Calculated properties

MgZnCd₄O₆ [P3m1, No. 156] | MACE-MPA-0 (machine-learned potential) | cell volume per atom 15.4 Å3/atom
Cu2SeBr [R3m], Cl substituting for Br, 1 in 7 | DFT-PBEsol | unit-cell parameter a 3.840 Å | lattice parameter c 19.47 Å | mean dopant-site bond length (CN = 4) 2.357 Å | relative change in mean atomic volume -1.044 %
Ni₃Sn₃Bi [Cm, No. 8], (010) surface plane, 4.1 Å film | DFT-r2SCAN | mean NN distance 2.531 Å | film thickness (nucleus to nucleus) 3.448 Å | minimum interatomic distance 2.504 Å
Ge₅Si [Cm, No. 8], Va_Ge (q = 0) defect (next to 2 Ge and 2 Si), 30-atom cell, Si-rich | PET-OMat-S (machine-learned potential) | formation energy 2.95 eV
CoAl₂ [P3̄m1, No. 164], (112̄0) surface plane, 4.1 Å film | DFT-PBEsol | mean NN distance 2.366 Å | film thickness (nucleus to nucleus) 2.909 Å | minimum interatomic distance 2.177 Å
ordered Mg₀.₇₅Zn₀.₂₅O [Cmmm, No. 65], Sb_Mg defect (site 1 of 2), under -1% of biaxial strain in the (001) plane ({110} on the underlying cubic axes), 16.7% Sb | B3LYP | computed widest gap in the density of states around EF 0.349 eV | computed HOMO-LUMO energy gap ΔEHL 0.000 eV | total magnetization of the cell 0.920 Bohr magnetons | largest local spin magnetic moment μ_spin 0.224 Bohr magnetons
ordered Hf₀.₅Zr₀.₅O₂ [Pc, No. 7], Ti_Zr defect, 1 in 4 | DFT-PBEsol | energy of substitution 1.54 eV
MgCoTi₂O₆ [R3, No. 146] | DFT (LDA) (remark: doubtful: it includes the strain energy of another functional's geometry) | ΔE_mix vs. R3̄ CoTiO₃ and R3̄ MgTiO₃ 18.20 meV atom⁻¹
Y3In3AlGaN8 [Cm] | revPBE (remark: doubtful: it includes the strain energy of another functional's geometry) | ΔE_mix vs. Cm Y₃In₃Al₂N₈ and Cm Y₃In₃Ga₂N₈ -2.041 meV atom⁻¹
Ni₂PClBr₂ [Pmm2, No. 25], two-dimensional structure, 2 layers | PBE+D3(BJ) | mean NN distance 2.343 Å | thickness between the outermost atoms 12.76 Å | average interlayer spacing 7.495 Å
ordered Zr₀.₆Ti₀.₄N [R3̄m, No. 166], Va_N (q = 0) defect (site 1 of 3), 40-atom cell | WC | D(E) averaged from about 0.4 eV below to about 0.4 eV above EF 0.382 states/eV per atom
Sn₂SiGeO₈ [Immm, No. 71] | DFT-HSE06 | computed VBM–CBM gap 3.39 eV
Nb₂WMoS₈ [Pmm2, No. 25], Va_Nb (q = 0) defect (site 2 of 2), 24-atom cell | r²SCAN+rVV10 | mean radial shift ⟨Δr⟩ of the defect's first neighbours (negative if inward) 0.035 Å | greatest distance moved by any host atom 0.076 Å
ordered CdTe₀.₂₅Se₀.₇₅ [P4̄3m, No. 215] | DFT-HSE06 | computed VBM–CBM gap 1.32 eV
ordered NbSe₁.₅Te₀.₅ [P3m1, No. 156] | rev-vdW-DF2 (remark: doubtful: the average over energy may be far from the value at the Fermi level itself, and can even change the other way) | D(E) averaged from about 0.4 eV below to about 0.4 eV above EF 0.728 states/eV per atom
MgTiO₃ (magnesium metatitanate), two-dimensional structure | DFT-PBEsol | E_form -2.75 eV atom⁻¹
ZrMoS₄ [P6̄m2, No. 187], Nb_Mo defect, 25% Nb | PBE+D3(BJ) | unit-cell parameter a 3.363 Å | lattice parameter c 11.90 Å | mean dopant-site bond length (CN = 6) 2.481 Å | relative change in mean atomic volume 0.838 %
alpha-PbO2-type SnO2 [Pbcn], Ga substituting for Sn, 1 in 8 | DFT-r2SCAN | energy of substitution 1.90 eV
Rh₂S₃ (rhodium sesquisulfide) [R3̄c, No. 167], (0001) surface plane, 10.6 Å film | DFT-PBEsol | ionization potential 5.26 eV
TiIrO4 [Cmmm] | MACE-MPA-0 (machine-learned potential) | GH 71.39 GPa | VRH-averaged elastic modulus E 192.1 GPa
CaMnSi [P4/nmm, No. 129], (100) surface plane, 5.9 Å film | DFT-PBE | γ_surf 1.19 J/m^2
PaSb₂ (protactinium diantimonide), thin (100)-oriented layer, about 9 Å thick | DFT-r2SCAN | conduction band minimum below the vacuum level 4.25 eV
In [I4/mmm], (001) surface, 20.2 Å film | DFT-PBEsol | computed VBM–CBM gap 0.00 eV; vs experiment: bulk In (I4/mmm): band gap = 0 eV (a metal, no gap)
Sn4S7Se [Cm], As substituting for S (site 3 of 7), 7.14% As | r²SCAN+D3(BJ) | unit-cell parameter a 24.84 Å | lattice constant b 3.682 Å | lattice parameter c 6.385 Å | mean dopant-site bond length (CN = 3) 2.724 Å | relative change in mean atomic volume 0.294 %